Crystal	Symmetry	Case	measured	Method	Remark	Result
In₃AlAs₄	P3m1	-	-	SevenNet-l3i5+D3(BJ) (machine-learned potential)	-	elastic constant C44 19.12 GPa
MnAs₂O₆	P3̄1m	-	-	PET-OMat-S (machine-learned potential)	-	elastic constant C44 41.03 GPa; Poisson's ratio (Hill) 0.286; polycrystalline longitudinal sound velocity 6.558 km/s; transverse acoustic velocity vT in polycrystalline form 3.590 km/s; θD from elastic constants 536.2 K
KScTi₂O₆	Fm3̄m	-	-	LDA	-	elastic constant C44 89.91 GPa; Poisson's ratio (Hill) 0.277; polycrystalline longitudinal sound velocity 9.227 km/s; transverse acoustic velocity vT in polycrystalline form 5.121 km/s; θD from elastic constants 764.4 K
FeNiAgPb	P4mm	-	-	PET-OMat-S (machine-learned potential)	-	elastic constant C44 9.12 GPa; Poisson's ratio (Hill) 0.451
VCr	Pm-3m	-	-	PBEsol	-	elastic constant C44 34.57 GPa; Poisson's ratio (Hill) 0.385; polycrystalline longitudinal sound velocity 6.685 km/s; transverse acoustic velocity vT in polycrystalline form 2.889 km/s; θD from elastic constants 425.7 K
YScN₂	P4/mmm	-	-	PET-OMat-S (machine-learned potential)	-	elastic constant C44 135.5 GPa
YSbO₄	I4₁/amd	-	-	MACE-MPA-0 (machine-learned potential)	-	elastic constant C44 45.65 GPa; Poisson's ratio (Hill) 0.324; polycrystalline longitudinal sound velocity 5.980 km/s; transverse acoustic velocity vT in polycrystalline form 3.051 km/s; θD from elastic constants 411.1 K
Zr₂Ta₃NbN₆	P6̄m2	-	-	SevenNet-l3i5 (machine-learned potential)	-	elastic constant C44 146.8 GPa; Poisson's ratio (Hill) 0.286; polycrystalline longitudinal sound velocity 6.609 km/s; transverse acoustic velocity vT in polycrystalline form 3.621 km/s; θD from elastic constants 537.2 K
BaSr₂Hf₃O₉	P4/mmm	-	-	MACE-MPA-0+D3(BJ) (machine-learned potential)	-	elastic constant C44 85.93 GPa; Poisson's ratio (Hill) 0.249; polycrystalline longitudinal sound velocity 6.254 km/s; transverse acoustic velocity vT in polycrystalline form 3.616 km/s; θD from elastic constants 493.6 K
B2 MgY	Pm-3m	-	C44 39 GPa	PBE	-	elastic constant C44 38.68 GPa; free-carrier plasma energy averaged over all directions 3.868 eV; ⟨ρλ⟩ (orientational average) 11.39 10⁻¹⁶ Ω m²; Poisson's ratio (Hill) 0.283; polycrystalline longitudinal sound velocity 4.521 km/s; transverse acoustic velocity vT in polycrystalline form 2.485 km/s
CsHfBr₃	P6₃/mmc	-	-	SevenNet-l3i5 (machine-learned potential)	-	elastic constant C44 5.50 GPa; Poisson's ratio (Hill) 0.255; polycrystalline longitudinal sound velocity 1.768 km/s; transverse acoustic velocity vT in polycrystalline form 1.014 km/s; θD from elastic constants 101.8 K
Hg₃SeTe₂	P3m1	-	-	PET-OMAD-S (machine-learned potential)	-	elastic constant C44 10.24 GPa; Poisson's ratio (Hill) 0.373; polycrystalline longitudinal sound velocity 2.716 km/s; transverse acoustic velocity vT in polycrystalline form 1.221 km/s; θD from elastic constants 128.2 K
LaCeH₆	R3̄m	-	-	PET-OMat-S (machine-learned potential)	-	elastic constant C44 24.87 GPa
YScGaN3	P3m1	-	-	SevenNet-0+D3(BJ) (machine-learned potential)	-	elastic constant C44 91.62 GPa; Poisson's ratio (Hill) 0.341; polycrystalline longitudinal sound velocity 7.271 km/s; transverse acoustic velocity vT in polycrystalline form 3.574 km/s; θD from elastic constants 525.7 K
ScPd₃	Pm3̄m	using the LaPd₃ cell parameters	-	PBE	-	elastic constant C44 40.91 GPa; Poisson's ratio (Hill) 0.261; polycrystalline longitudinal sound velocity 3.566 km/s; transverse acoustic velocity vT in polycrystalline form 2.027 km/s; θD from elastic constants 251.7 K
LiInTe₂	P3m1	-	-	PET-MAD-S 1.6 (machine-learned potential)	-	elastic constant C44 5.15 GPa; Poisson's ratio (Hill) 0.332; polycrystalline longitudinal sound velocity 2.736 km/s; transverse acoustic velocity vT in polycrystalline form 1.374 km/s; θD from elastic constants 143.2 K
wurtzite ZnTe	P6₃mc	-	ZnTe (F-43m): Poisson's ratio 0.3 (isotropic average of measured elastic constants), longitudinal speed of sound 3.8 km/s (298 K); ZnTe (phase not stated): Debye temperature 220 K (calorimetric, T to 0 limit, from fit to heat capacity data)	PET-OMAD-S (machine-learned potential)	-	elastic constant C44 19.92 GPa; Poisson's ratio (Hill) 0.293; polycrystalline longitudinal sound velocity 3.723 km/s; transverse acoustic velocity vT in polycrystalline form 2.016 km/s; θD from elastic constants 220.6 K
Pt5TlPb	P4/mmm	-	-	PET-MAD-S 1.6 (machine-learned potential)	-	elastic constant C44 37.42 GPa; Poisson's ratio (Hill) 0.384; polycrystalline longitudinal sound velocity 3.303 km/s; transverse acoustic velocity vT in polycrystalline form 1.432 km/s; θD from elastic constants 182.0 K
Ba2Ag2PSb	P-6m2	on the lattice of Ba2Ag2PAs	-	SevenNet-0 (machine-learned potential)	-	elastic constant C44 20.63 GPa
In₂GaAlSb₄	R3m	-	-	SevenNet-l3i5 (machine-learned potential)	-	elastic constant C44 12.42 GPa; Poisson's ratio (Hill) 0.319; HV (empirical estimate) 2.203 GPa; polycrystalline longitudinal sound velocity 3.295 km/s; transverse acoustic velocity vT in polycrystalline form 1.699 km/s; θD from elastic constants 175.9 K
CsKF₂	P4/mmm	-	-	PET-MAD-S 1.6 (machine-learned potential)	-	elastic constant C44 6.29 GPa
FeCoPt	P3m1	-	-	MACE-MPA-0 (machine-learned potential)	-	elastic constant C44 64.88 GPa; Poisson's ratio (Hill) 0.324; polycrystalline longitudinal sound velocity 4.737 km/s; transverse acoustic velocity vT in polycrystalline form 2.419 km/s; θD from elastic constants 341.1 K
Sr₃SnTi₂O₉	P3̄m1	-	-	rigid-ion Morse (force field)	-	elastic constant C44 85.92 GPa
HgZnSe2	P3m1	-	-	PET-OMat-S (machine-learned potential)	-	elastic constant C44 17.24 GPa; Poisson's ratio (Hill) 0.325; polycrystalline longitudinal sound velocity 3.337 km/s; transverse acoustic velocity vT in polycrystalline form 1.698 km/s; θD from elastic constants 188.6 K
CdSnN₂	R3m	-	-	PET-OMAD-S (machine-learned potential)	-	elastic constant C44 33.00 GPa; Poisson's ratio (Hill) 0.350; polycrystalline longitudinal sound velocity 4.941 km/s; transverse acoustic velocity vT in polycrystalline form 2.372 km/s; θD from elastic constants 317.1 K
Ni₄GeSi₃	R3	-	-	PET-OMat-S (machine-learned potential)	-	elastic constant C44 24.85 GPa
TiNbRu₂	P4/mmm	-	-	MACE-MPA-0 (machine-learned potential)	-	elastic constant C44 57.51 GPa; Poisson's ratio (Hill) 0.352; polycrystalline longitudinal sound velocity 5.840 km/s; transverse acoustic velocity vT in polycrystalline form 2.788 km/s; θD from elastic constants 376.3 K
CdCuCl₄	I4̄	-	-	MACE-MPA-0 (machine-learned potential)	-	elastic constant C44 4.57 GPa
Mn₃Co₃Sn₂	P4̄m2	-	-	PET-OMat-S (machine-learned potential)	-	elastic constant C44 70.23 GPa
InGaSb₂	P3m1	-	-	PBEsol+D3	doubtful	elastic constant C44 19.66 GPa; Poisson's ratio (Hill) 0.295; HV (empirical estimate) 3.549 GPa; polycrystalline longitudinal sound velocity 3.783 km/s; transverse acoustic velocity vT in polycrystalline form 2.040 km/s; θD from elastic constants 214.8 K
TlGaSeTe	P6̄m2	-	-	PET-MAD-S 1.6+D3(BJ) (machine-learned potential)	-	elastic constant C44 7.60 GPa; Poisson's ratio (Hill) 0.283
PbGeSi14	P-42m	-	-	GFN1-xTB (tight binding)	-	elastic constant C44 48.05 GPa; Poisson's ratio (Hill) 0.284; polycrystalline longitudinal sound velocity 6.519 km/s; transverse acoustic velocity vT in polycrystalline form 3.581 km/s; θD from elastic constants 417.1 K